Computed values

* GaIn2LuO6 (space group No. 187): r²SCAN (remark: without LO-TO splitting) highest phonon wavenumber at q = 0 (without LO–TO splitting) 689 cm⁻¹
* Al3Ga4InAs8 (space group No. 160): GGA-PBEsol elastic tensor component C13 34.66 GPa, elastic tensor component C33 136.7 GPa, elastic tensor component C44 33.95 GPa, VRH Poisson's ratio 0.260, theoretical Vickers hardness (Hv, empirical model) 5.855 GPa, longitudinal sound velocity vl (polycrystalline) 5.011 km/s
* ZnBe6S2Se5 (space group No. 160): HSE calculated smallest direct gap 3.764 eV, direction-averaged hole mass mh (harmonic mean) 0.468 m0
* Ti3ZrSb2P2 (space group No. 156): r²SCAN near-Fermi-level density of states (DOS, window half-width ≈ 0.2 eV) 0.327 states/eV per atom
* HgNa2Te2 (space group No. 139): r²SCAN+D3(BJ) threshold energy for strong absorption (10 per micrometer) 2.964 eV, power reflection coefficient at 589 nm 20.27 %, index of refraction at 589 nm 2.629, optical constant k at λ = 589 nm 0.139, index of refraction at 193 nm 1.406, optical constant k at λ = 193 nm 1.835
* Al2Co3Cd (space group No. 123): GGA-PBEsol (remark: without LO-TO splitting) highest phonon wavenumber at q = 0 (without LO–TO splitting) 388 cm⁻¹
* S (space group No. 154), +1.2% shear, axes [1-100] and [11-20]: PBEsol0 calculated electronic band gap 4.03 eV [observed: unstrained S (orthorhombic, Fddd): band gap = 2.6 eV]
* PtCuY2 (space group No. 225): LDA near-Fermi-level density of states (DOS, window half-width ≈ 0.2 eV) 0.630 states/eV per atom, Fermi velocity averaged over the Fermi surface 5.180 10⁵ m/s
* RuNi (space group R-3m): TM average volume per atom 12.2 A^3/atom
* TaW2 (space group No. 63): r²SCAN average volume per atom 16.5 A^3/atom
* AuScLaSi2 (space group No. 119): r²SCAN D_calc 7.015 g/cm³, mean distance to the closest neighbouring atom 2.686 Å, cell length a 4.321 Å, length of lattice vector c 11.08 Å, average distance from the Au site to its 4 nearest neighbors 2.670 Å
* Ni5Fe (space group No. 65): MACE-MPA-0 (machine-learned potential) (remark: without LO-TO splitting) highest phonon wavenumber at q = 0 (without LO–TO splitting) 263 cm⁻¹
* CuV2S4 (space group No. 44), P = 20 GPa: WC average volume per atom 13.8 A^3/atom
* SrIrGe2 (space group R-3m), on the lattice of SrNiGe2: HSE near-Fermi-level density of states (DOS, window half-width ≈ 0.2 eV) 0.373 states/eV per atom, Fermi velocity averaged over the Fermi surface 5.516 10⁵ m/s
* AlLaLi2O4 (space group No. 121), +1.6% (110) biaxial strain: GGA-PBEsol calculated smallest direct gap 4.733 eV
* HgAu2SiTe4 (space group No. 121): HSE average volume per atom 30.9 A^3/atom
* InCuSi2O6 (space group No. 155): r²SCAN formation energy from the elements -1.97 eV per atom
* ordered Sr0.5Ca0.5Br2 (space group No. 65): PET-MAD-S 1.6 (machine-learned potential) (remark: without LO-TO splitting) highest phonon wavenumber at q = 0 (without LO–TO splitting) 192 cm⁻¹
* Al2PtMo (space group No. 123), -2% (001) biaxial strain: HSE softest optical mode frequency at q = 0 (negative if unstable) 93.81 cm⁻¹
* KTlF2 (space group No. 166): SCAN+rVV10 calculated smallest direct gap 3.852 eV
* D022 Ni3Ta, -3.6% (001) biaxial strain: r²SCAN (remark: without LO-TO splitting) highest phonon wavenumber at q = 0 (without LO–TO splitting) 290 cm⁻¹
* zinc-blende AlAs (space group No. 216), P = 3 GPa: GGA-PBEsol (remark: without LO-TO splitting) highest phonon wavenumber at q = 0 (without LO–TO splitting) 369 cm⁻¹ [observed: AlAs (zinc blende, F-43m) at ambient pressure: highest zone-centre phonon = 363 cm⁻¹ (Raman)]
* YCuOTe (space group P4/nmm): r²SCAN (remark: without LO-TO splitting) highest phonon wavenumber at q = 0 (without LO–TO splitting) 491 cm⁻¹
* TaLa2NaS6 (space group No. 14): MACE-MPA-0+D3(BJ) (machine-learned potential) Debye characteristic temperature from elastic data 291.0 K